{"formula": "LiMgPO4", "sg": "#62", "xc": "PBE+D3", "electronic part of the relative permittivity (ε_el)": 2.71}
{"formula": "D022 NbAl3", "xc": "GGA-PBE", "average volume per atom [Å³ per atom]": 16.0}
{"formula": "calcite-type FeBO3", "sg": "R-3c", "xc": "GGA-PBEsol", "cell length a [Å]": 4.610, "lattice parameter c [Å]": 14.352, "experiment": "a = 4.626, c = 14.496 Å (calcite structure)"}
{"formula": "zinc-blende ZnSe", "sg": "F-43m", "case": "on the r2SCAN structure", "xc": "PBEsol with ACBN0's U's", "calculated E_gap [eV]": 2.53, "experiment": "band gap 2.67 eV (cubic, 300 K)"}
{"formula": "monoclinic ZnAs2", "xc": "r2SCAN+rVV10", "crystal cohesive energy [eV atom⁻¹]": 2.80}
{"formula": "rocksalt CsH", "xc": "HSE06+D3", "average volume per atom [Å³ per atom]": 29.9, "experiment": "volume 32.40 Å³/atom (diffraction)"}
{"formula": "KIn(TeO3)2", "sg": "#62", "xc": "GGA-PBEsol", "cell length a [Å]": 13.198, "unit-cell parameter b [Å]": 5.864, "lattice parameter c [Å]": 8.204, "experiment": "a = 13.304, b = 5.834, c = 8.251 Å (298 K, diffraction, on the paper's own axes)"}
{"formula": "rhombohedral B4C", "sg": "#166", "xc": "vdW-DF2", "formation energy [eV atom⁻¹]": -0.06, "experiment": "formation enthalpy -17.1 kcal/mol (298 K)"}
{"formula": "KEuSiS4", "sg": "#4", "xc": "revPBE", "cell length a [Å]": 6.725, "unit-cell parameter b [Å]": 6.867, "lattice parameter c [Å]": 8.949, "beta [°]": 106.44}
{"formula": "LaVO4", "sg": "P21/c", "xc": "r2SCAN+rVV10", "remark": "the highest polar mode's", "zone-center TO phonon frequency [1/cm]": 889}
{"formula": "AlB2-type YSi2", "xc": "r²SCAN", "formation energy [eV atom⁻¹]": -0.55}
{"formula": "LuNiC2", "sg": "#38", "xc": "PBE+D3", "average volume per atom [Å³ per atom]": 11.3}
{"formula": "vysotskite (PdS)", "xc": "revPBE+D3", "average volume per atom [Å³ per atom]": 16.8, "experiment": "volume 17.07 Å³/atom (diffraction)"}
{"formula": "RhSn2", "sg": "#140", "xc": "LAK", "cell length a [Å]": 6.558, "lattice parameter c [Å]": 5.819, "experiment": "a = 6.4, c = 5.64 Å (C16, above 500 C form)"}
{"formula": "NiWO4", "sg": "P2/c", "xc": "revTPSS", "formation energy [eV atom⁻¹]": -1.65, "experiment": "formation enthalpy -1128.4 kJ/mol (298 K)"}
{"formula": "galenobismutite (PbBi2S4)", "xc": "r2SCAN0", "remark": "it relaxed far from the starting structure", "G_iso [GPa]": 19.9, "orientation-averaged Young's modulus [GPa]": 48.6, "isotropic Poisson's ratio": 0.219, "single-crystal elastic constant C11 [GPa]": 35.1, "single-crystal elastic constant C12 [GPa]": 18.1, "single-crystal elastic constant C13 [GPa]": -1.2}
{"formula": "AgVO2(IO3)2", "sg": "#56", "xc": "r2SCANh", "average volume per atom [Å³ per atom]": 14.0}
{"formula": "Cu6Sn5", "sg": "#15", "xc": "r²SCAN", "G_iso [GPa]": 42.4, "orientation-averaged Young's modulus [GPa]": 110, "isotropic Poisson's ratio": 0.303, "single-crystal elastic constant C11 [GPa]": 160, "single-crystal elastic constant C12 [GPa]": 63.8, "single-crystal elastic constant C13 [GPa]": 60.0, "experiment": "shear modulus 35.9 GPa (ultrasonic pulse-echo), Young's modulus 130 GPa (nanoindentation), Poisson's ratio 0.31 (ultrasonic pulse-echo)"}
{"formula": "YFe3", "sg": "#166", "xc": "HSEsol", "cell length a [Å]": 5.248, "lattice parameter c [Å]": 24.397, "experiment": "a = 5.133, c = 24.6 Å (PuNi3 type)"}
{"formula": "spinel CdCr2O4", "sg": "Fd-3m", "xc": "r²SCAN", "remark": "the highest polar mode's", "zone-center TO phonon frequency [1/cm]": 597}
{"formula": "β-MgMoO4", "xc": "HSE06+D3", "remark": "D3 may have made this false", "calculated E_g^dir [eV]": 5.42, "experiment": "band gap 4.97 eV (single crystal, optical absorption edge)"}
{"formula": "scheelite-type SrMoO4", "xc": "HSE06", "T_D [K]": 366, "experiment": "Debye temperature 373 K (calorimetric, relaxation calorimetry)"}
{"formula": "cubic Hf3N4", "sg": "I-43d", "xc": "vdW-DF-cx", "bulk modulus B [GPa]": 260, "experiment": "bulk modulus 227 GPa (cubic (c-Hf3N4))"}
{"formula": "NaFeO2", "sg": "Pna21", "xc": "r2SCAN0", "calculated E_g^dir [eV]": 6.02}
{"formula": "marcasite-type RuAs2", "xc": "revPBE", "average volume per atom [Å³ per atom]": 17.4, "experiment": "volume 16.61 Å³/atom (diffraction)"}
{"formula": "Cs2AgInCl6 double perovskite", "sg": "Fm-3m", "case": "on the r2SCAN+rVV10 structure", "xc": "GLLB-SC", "calculated E_gap [eV]": 2.46}
{"formula": "TaCl5", "sg": "C2/m", "xc": "r2SCANh", "calculated E_gap [eV]": 3.88}
{"formula": "NbCo3", "sg": "#186", "xc": "r2SCAN+rVV10", "formation energy [eV atom⁻¹]": -0.04, "experiment": "NbCo3 (phase not stated): formation enthalpy -14.1 kcal/mol (298 K)"}
{"formula": "malayaite (CaSnSiO5)", "xc": "HSE06+D3", "calculated E_gap [eV]": 5.55}
{"formula": "Cr", "sg": "#229", "xc": "HSEsol", "cell length a [Å]": 3.004, "experiment": "a = 2.88 Å (bulk)"}
{"formula": "forsterite (Mg2SiO4)", "sg": "#62", "xc": "HSE06", "single-crystal elastic constant C33 [GPa]": 329, "single-crystal elastic constant C44 [GPa]": 81.4, "single-crystal elastic constant C66 [GPa]": 66.5}
{"formula": "CeRhAs", "sg": "#62", "xc": "r²SCAN", "G_iso [GPa]": 34.0, "orientation-averaged Young's modulus [GPa]": 92.6, "isotropic Poisson's ratio": 0.360, "single-crystal elastic constant C11 [GPa]": 127, "single-crystal elastic constant C12 [GPa]": 55.6, "single-crystal elastic constant C13 [GPa]": 87.9}